According to PBE+D3(BJ), a neutral sulfur vacancy (V_S) (site 3 of 3) in Zr2S3Se (P3m1) (54-atom cell) has a theoretical widest DOS gap near the Fermi level E_F of 0.783 eV and a theoretical energy gap between occupied and unoccupied states of 0.000 eV.
According to PET-OMAD-S (machine-learned potential), a neutral tantalum vacancy (V_Ta) (site 1 of 2) in Ta3NbC4 (Cmmm) (32-atom cell, from the pure elements) has a ΔE_f of 4.33 eV.
At the r2SCAN meta-GGA level, the (110) surface of Ru2CoSn (Fm-3m) (6.5 Å film) (remark: doubtful) shows a work function of 4.54 eV.
According to GGA-PBEsol, a neutral gallium vacancy (V_Ga) (6-fold site) in Pt2Ga3 (P-3m1) (30-atom cell, Pt-rich) (remark: doubtful) has a ΔE_f of 0.37 eV.
At the SevenNet-l3i5 (machine-learned potential) level, the (010) surface of In2GaAlAs4 (Cm) (10.4 Å film) shows a surface formation energy of 0.50 J/m².
According to GGA-PBE, the (11-20) surface of BiYO3 (P3m1) (5.6 Å film) has an electron affinity (EA) of 1.86 eV.
At the GGA-PBEsol level, a neutral Ni vacancy in CaNi2P2 (I4/mmm) (25-atom cell) shows an average outward relaxation of the first-neighbor shell around the defect of 0.001 Å and a maximum displacement of a host atom from its unrelaxed position of 0.059 Å.
At the DFT-LDA level, the (0001) surface of C40 NbSi2 (P6222) (8.8 Å film) shows a work function of 4.25 eV. In the lab, NbSi2 (P6222) shows a work function of 4.34 eV.
According to GGA-PBE, a nanosheet of copper aluminum diselenide (Amm2) (2 layers) (remark: doubtful) has a work function of 4.28 eV.
At the rev-vdW-DF2 level, a nanosheet of Zr2WTiSe8 (P2/m) (1 layer) shows an E_f of -0.91 eV per atom.
At the MACE-MPA-0 (machine-learned potential) level, In2CuIrSn2 (R-3m) shows a Voigt–Reuss–Hill shear modulus of 21.75 GPa, a Young's modulus (Voigt–Reuss–Hill average) of 58.79 GPa, an elastic stiffness coefficient c11 of 99.70 GPa, an elastic stiffness coefficient c12 of 53.30 GPa, an elastic stiffness coefficient c13 of 49.72 GPa and an elastic stiffness coefficient c33 of 89.98 GPa.
According to GGA-PBEsol, beta-MnO2 (P42/mnm) has an electronic density of states near the Fermi level (within about 0.4 eV) of 0.278 states/eV per atom and a highest spin moment of any atom of 2.425 μB. Experiment gives MnO2 (P42/mnm) an ordered moment of 2.34 μB (rutile, for Mn, neutron scattering).
At the GGA-PBEsol level, a neutral germanium vacancy (V_Ge) in SnGeO4 (Cmmm) (24-atom cell, from the pure elements) shows a ΔE_f of 11.79 eV.
At the GGA-PBEsol level, a neutral Te vacancy in rock-salt SnTe (Fm-3m) (32-atom cell, Te-rich) shows a ΔE_f of 1.99 eV.
According to r2SCAN meta-GGA, Mg6Zn2Te7Se (Imm2) (remark: doubtful: the cell and its end members may not have kept one structure) has an E_mix (ref. Mg3ZnTe4 and Mg3ZnSe4, both Cmmm) of -3.438 meV atom⁻¹.
At the GGA-PBEsol level, a (110)-oriented RuCoZnGe surface (F-43m) (6.2 Å film) shows a work function of 4.83 eV.
According to SevenNet-l3i5 (machine-learned potential), a neutral gallium antisite on the arsenic site (Ga_As) (next to 1 Al and 3 Ga) in Ga2AlAs3 (P3m1) (54-atom cell, from the pure elements) has a ΔE_f of 1.62 eV.
At the GGA-PBEsol level, Ta2NbAsC2 (Pm) shows an electronic density of states near the Fermi level (within about 0.4 eV) of 0.533 states/eV per atom.
According to DFT-LDA, a neutral V vacancy in a sheet of VOCl (24-atom cell, from the pure elements) (remark: doubtful: it includes the strain energy of another functional's geometry) has a ΔE_f of 1.76 eV.
At the optB88-vdW level, a (001) film of Sr2PdO3 (about 13 Å thick, with Ca for the outermost Sr) shows an ionization potential (IP) of 3.64 eV.
According to GGA-PBEsol, a (10-10)-oriented wurtzite zinc sulfide surface (16.4 Å film) has an electron affinity (EA) of 3.77 eV. In experiments on ZnS (phase not stated), the electron affinity is 3.9 eV (300 K).
At the GGA-PBEsol level, the (010) surface of CGeSi4 (Imm2) (3.6 Å film) shows a surface formation energy of 0.99 J/m².
According to DFT-LDA, BiSbSTe2 (Cm) has a V/N of 28.9 Å³ per atom.
According to rVV10, In6AlGaTe7S (Cm) (remark: doubtful: it includes the strain energy of another functional's geometry) has an E_mix (ref. In6Ga2Te7S and In6Al2Te7S, both Amm2) of 0.378 meV atom⁻¹.
At the PBE+D3(BJ) level, ZrSnS4 (P2/m) shows a bulk elastic modulus of 37 GPa.
At the WC level, the (001) surface of galena (PbS) (Fm-3m) (9.0 Å film) shows a surface formation energy of 0.35 J/m².
According to GGA-PBEsol, vanadium replacing titanium in TiSiC2 (P3m1) (1 in 9) (remark: doubtful) has a ΔE_sub of 0.94 eV.
According to GGA-PBE, CuGaAsCl (Cc) has a unit-cell parameter a of 8.513 Å, a lattice constant b of 7.915 Å, a c lattice constant of 7.041 Å, a ρ_calc of 4.152 g/cm³, a mean NN distance of 2.352 Å and a ∠(a, c) of the conventional cell of 124.7 degrees.
According to DFT-LDA, the (10-10) surface of hcp Cu (P63/mmc) (10.9 Å film) has a work function of 5.03 eV. In experiments on Cu (phase not stated), the work function is 4.65 eV (polycrystal or average over low-index faces).
According to GGA-PBE, a (11-20)-oriented Cd2ZnTe3 surface (P3m1) (9.2 Å film) has a surface formation energy of 0.18 J/m².
At the GGA-PBE level, arsenic replacing selenium (As_Se) in CdHgSeTe (R3m) (1 in 7) shows a unit-cell parameter a of 4.516 Å, a c lattice constant of 22.47 Å, a ⟨d⟩ from the doped site to its 4 NNs of 2.615 Å and a ΔV_atom/V_atom of -0.574 %.
At the GGA-PBE level, Zr3WRu2Si3 (Amm2) shows an electronic density of states near the Fermi level (within about 0.2 eV) of 0.391 states/eV per atom, a Voigt–Reuss–Hill shear modulus of 107.1 GPa, a Young's modulus (Voigt–Reuss–Hill average) of 270.7 GPa, a Poisson's ratio (Hill) of 0.263, a longitudinal wave speed c_L in a polycrystal of 6.287 km/s and a v_t (polycrystal) of 3.563 km/s.